Calculated properties

Compound & Space group & Case & Functional & Remark & Result & measured \\
\hline
cubic intermetallic IrSn2 & Fm-3m & substitutional Zn impurity at the Sn site, 1 out of 16 & rev-vdW-DF2 & - & DOS within ~0.4 eV of E_F 0.466 states/eV per atom & - \\
C15b MgYNi4 & - & - & HSE06 & - & DOS within ~0.4 eV of E_F 0.456 states/eV per atom & - \\
trigonal Nb2C (niobium carbide) & P-3m1 & substitutional Al impurity at the Nb site, 1 out of 18 & r²SCAN+D3(BJ)-ATM & - & DOS within ~0.4 eV of E_F 0.418 states/eV per atom & - \\
tetragonal ZnV2O4 (zinc vanadium oxide) & I41/amd & substitutional Ru impurity at the vanadium site, 1 out of 8 & r2SCAN & - & DOS within ~0.4 eV of E_F 0.326 states/eV per atom; DOS spin polarization near E_F 11.17 %; net spin magnetic moment per cell 1.149 μB; maximum local spin moment 1.610 μB & - \\
orthorhombic HfFeB4 (hafnium iron boride) & Cmmm & - & SG4 & - & DOS within ~0.4 eV of E_F 0.344 states/eV per atom & - \\
tetragonal intermetallic Ca5Mg4Al & P4/mmm & neutral Ca vacancy (site 1 of 3), 40-atom supercell & r²SCAN+D3(BJ) & - & DOS within ~0.4 eV of E_F 0.703 states/eV per atom & - \\
tetragonal intermetallic Ba2ZnAl7 & P-4m2 & - & BLYP & - & DOS within ~0.4 eV of E_F 0.306 states/eV per atom & - \\
rhombohedral FeZnO3 (iron zinc oxide) & R-3 & substitutional Cd impurity at the Zn site, 1 out of 8 & PBEsol & doubtful: the cell isn't fully relaxed & DOS within ~0.4 eV of E_F 0.519 states/eV per atom; DOS spin polarization near E_F -97.20 %; net spin magnetic moment per cell 16 μB; maximum local spin moment 1.606 μB & - \\
Ba2Zn6In & P-3m1 & - & SCAN+rVV10 & - & DOS within ~0.4 eV of E_F 0.485 states/eV per atom & - \\
tetragonal intermetallic Ti2NbAl5 & I4/mmm & - & r²SCAN+rVV10+SOC & - & DOS within ~0.4 eV of E_F 0.546 states/eV per atom & - \\
monoclinic Pd3Ni5Ge4 (palladium nickel germanide) & Pm & - & r²SCAN+SOC & - & DOS within ~0.4 eV of E_F 0.478 states/eV per atom & - \\
PtPdSi & Pnma & - & HSE06 & - & DOS within ~0.4 eV of E_F 0.141 states/eV per atom & - \\
monoclinic Nb4VC5 (niobium vanadium carbide) & C2/m & substitutional Si impurity at the C site (next to 4 Nb and 2 V), 1 out of 15 & PBEsol & - & DOS within ~0.4 eV of E_F 0.397 states/eV per atom & - \\
CrAu12In3 & P4/mmm & Cd substituting for In (site 1 of 2), 1 in 6 & r²SCAN+rVV10 & - & DOS within ~0.4 eV of E_F 0.342 states/eV per atom; DOS spin polarization near E_F 0.66 %; net spin magnetic moment per cell 8.859 μB; maximum local spin moment 4.019 μB & - \\
monoclinic Pt4 S1 Se4 Te3 & Pm & neutral Pt vacancy (site 4 of 4), 24-atom supercell & HSE06 & - & DOS within ~0.4 eV of E_F 0.240 states/eV per atom & - \\
C49-TiSi2 & - & substitutional Sb impurity at the Si site (12-fold site), 1 out of 36 & MS-PBEl & - & DOS within ~0.4 eV of E_F 0.295 states/eV per atom & - \\
hexagonal intermetallic Zr6GaAl & P-6m2 & - & HSE06 & - & DOS within ~0.4 eV of E_F 0.687 states/eV per atom & - \\
SrAsF & Cmcm & - & r²SCAN+D3(BJ) & - & DOS within ~0.4 eV of E_F 0.155 states/eV per atom & - \\
orthorhombic intermetallic Sr2Au4AgZn3 & C222 & substitutional Co impurity at the Zn site (5-fold site), 1 out of 9 & LDA & - & DOS within ~0.4 eV of E_F 0.479 states/eV per atom; DOS spin polarization near E_F -20.37 %; net spin magnetic moment per cell 1.444 μB; maximum local spin moment 1.475 μB & - \\
orthorhombic intermetallic Ta4NbMo3 & Pmmm & neutral Nb on the Ta site (next to 6 Mo, 2 Nb and 6 Ta), 32-atom supercell & r²SCAN+SOC & - & DOS within ~0.4 eV of E_F 0.906 states/eV per atom & - \\
monoclinic Cu3AgSb4 (copper silver antimonide) & Cm & - & PBEsol & - & DOS within ~0.4 eV of E_F 0.421 states/eV per atom; formation energy referenced to the Cmcm phases of AgSb and CuSb 22.00 meV atom⁻¹ & - \\
Au5Sn2Sb2 & C2/m & neutral Sn-on-Sb antisite, 27-atom cell & PBEsol & - & DOS within ~0.4 eV of E_F 0.369 states/eV per atom & - \\
trigonal Fe2N (iron nitride) & P-31m & - & SCAN & - & DOS within ~0.4 eV of E_F 0.841 states/eV per atom; DOS spin polarization near E_F -31.61 %; maximum local spin moment 2.051 μB & Fe2N (Pbcn): ordered moment 0.06 μB (for Fe, average moment per Fe) \\
cubic intermetallic ScPtPdIn & F-43m & - & v2-sregTM & - & DOS within ~0.4 eV of E_F 0.491 states/eV per atom & - \\
tetragonal intermetallic PdAuIn4 & P4/mmm & neutral Au on the Pd site, 24-atom supercell & HSE06 & - & DOS within ~0.4 eV of E_F 0.308 states/eV per atom & - \\
tetragonal intermetallic TiV2Sn & P42/mmc & - & HSE06 & doubtful: the cells may differ in a second way, such as a distortion that only some of them made, so their differences needn't come from the stated change & DOS within ~0.4 eV of E_F 0.770 states/eV per atom & - \\
monoclinic intermetallic Pt2Cu3 & Pm & neutral Pt vacancy (site 1 of 4), 30-atom supercell & PBEsol & - & DOS within ~0.4 eV of E_F 0.562 states/eV per atom & - \\
monoclinic ZrTi3V2Si6 (zirconium titanium vanadium silicide) & Pm & - & r2SCAN & - & DOS within ~0.4 eV of E_F 0.609 states/eV per atom & - \\
tetragonal Nb2MoSi2 (niobium molybdenum silicide) & P4/mbm & substitutional Ta impurity at the Mo site, 1 out of 6 & PBEsol & - & DOS within ~0.4 eV of E_F 0.618 states/eV per atom & - \\
monoclinic LaPd5Ge2 (lanthanum palladium germanide) & C2/m & - & PBEsol & - & DOS within ~0.4 eV of E_F 0.469 states/eV per atom & - \\
Zr3Ti3Ge2Si & P31m & neutral Ti vacancy, 27-atom cell & HSE06 & - & DOS within ~0.4 eV of E_F 0.567 states/eV per atom & - \\
SrMnNiAs2 & I-4m2 & - & r2SCAN & - & DOS within ~0.4 eV of E_F 0.496 states/eV per atom; DOS spin polarization near E_F 55.36 %; maximum local spin moment 3.641 μB & - \\